## NiFeHf (Imma, No. 74), 1/1 SL
LAK results
density of states within about 0.4 eV of the Fermi energy: 0.813 states/eV per atom
spin polarisation of the electronic states near the Fermi level: -33.39 %
largest local magnetic moment (spin contribution): 2.624 μB

## C15 YIr2 (Fd-3m)
DFT-PBE results
remark: doubtful: it includes the strain energy of another functional's geometry
ΔEf: -0.77 eV/atom
experiment: formation enthalpy -178 kJ/mol (give or take 0.029, by direct-synthesis calorimetry)

## GaAlO3 (Cm)
HSE06@PBE results
calculated E_gap: 5.06 eV
experiment: GaAlO3 (alloy, R-3c): band gap 6.45 eV (film, XPS energy-loss onset)

## GaSe, two-dimensional structure
rev-vdW-DF2 results
calculated minimum vertical band gap: 2.025 eV

## GaInSeTe, two-dimensional structure, bilayer, one layer rotated by 180°, Se directly above In
PBE+D3(BJ) results
remark: doubtful
ionisation energy: 4.78 eV

## InAlCu2Ni2 (P3m1, No. 156), 1/1 SL
RPBE results
density of states within about 0.4 eV of the Fermi energy: 0.607 states/eV per atom

## CdBr2, sheet
GLLB-SC results
calculated minimum vertical band gap: 5.547 eV

## beta-NiS
WC results
remark: doubtful: it includes the strain energy of another functional's geometry
ΔEf: -0.47 eV/atom
experiment: formation enthalpy -82 kJ/mol (millerite, 298.15 K)

## GeBiSbSe4, two-dimensional structure, two stacked monolayers, same orientation, selenium above deeper-lying selenium
DFT (LDA) results
remark: doubtful
work function Φ: 4.90 eV

## ScInB2N4 (P3m1), 1 + 1 superlattice
DFT-PBE results
remark: doubtful: it includes the strain energy of another functional's geometry
ΔEf: -0.25 eV/atom

## Ni2Co2Si3Ge (P1, No. 1), 2/2 SL
DFT-PBEsol results
remark: doubtful: it includes the strain energy of another functional's geometry
ΔEf: -0.54 eV/atom

## CdMnCu2K2S4 (P-4m2, No. 115), 2/2 SL
MACE-MPA-0 (machine-learned potential) results
ΔEf: -0.69 eV/atom

## Th2N2BrCl (P21/m, No. 11), 2/2 SL
DFT-r2SCAN results
G_VRH: 40.00 GPa
Young's modulus E in the Hill approximation: 99.86 GPa
Poisson's ratio (Voigt–Reuss–Hill average): 0.248
longitudinal acoustic velocity (polycrystalline average): 3.823 km s⁻¹
aggregate shear-wave velocity VS: 2.212 km s⁻¹
Debye temperature ΘD from the average sound velocity: 266.8 K

## δ-TiN
MACE-MPA-0 (machine-learned potential) results
atomic volume: 9.5 Å³/atom
experiment: volume 9.51 Å³/atom (diffraction)

## PtNiFe2 (Pmmm, No. 47)
SevenNet-l3i5 (machine-learned potential) results
remark: doubtful: it relaxed to a cell whose proportions differ from the given one's by over 8%
G_VRH: 68.39 GPa
Young's modulus E in the Hill approximation: 180.8 GPa
highest phonon frequency at q = 0 for the cell used in the calculation: 280.6 cm-1

## Sn2Ge2SeSTe2 (P4mm, No. 99), 2/2 SL
DFT-PBEsol results
mass density: 5.892 g/cm³
average nearest-neighbour interatomic distance: 2.733 Å
lattice parameter a: 4.147 Å
c-axis length: 24.55 Å
mean nearest-neighbor distance dNN(Se): 2.597 Å
mean nearest-neighbor distance dNN(S): 2.435 Å

## ordered Sn0.25Ge0.75Se (Cm, No. 8)
PET-OMat-S (machine-learned potential) results
Debye temperature ΘD from the average sound velocity: 208.4 K

## TiSe2, two-dimensional structure
PBE+D3(BJ) results
lattice parameter a: 3.479 Å
average nearest-neighbour interatomic distance: 2.549 Å
thickness d from the bottommost to the topmost atom: 3.138 Å

## Bi2Te3, two-dimensional structure
DFT (LDA) results
ionisation energy: 5.57 eV

## face-centered cubic Pd
vdW-DF-cx results
remark: doubtful
density of states within about 0.4 eV of the Fermi energy: 1.632 states/eV per atom

## Hg4CdMgSe6 (C2, No. 5), 2/2 SL
DFT-PBEsol results
mass density: 7.862 g/cm³
average nearest-neighbour interatomic distance: 2.549 Å
lattice parameter a: 7.216 Å
lattice constant b: 4.241 Å
c-axis length: 39.13 Å
angle between the a and c axes of the conventional cell: 94.53 deg

## CdHg2Zn3Se6 (Cm)
PBE0@PBE results
calculated E_gap: 1.60 eV

## NiClBr, two-dimensional structure, bilayer, one layer rotated by 180°, Cl directly above Ni
DFT-HSE06 results
remark: doubtful
ionisation energy: 6.82 eV

## CuIr (P4/nmm), 2 + 2 superlattice
DFT-PBE results
incompressibility: 212 GPa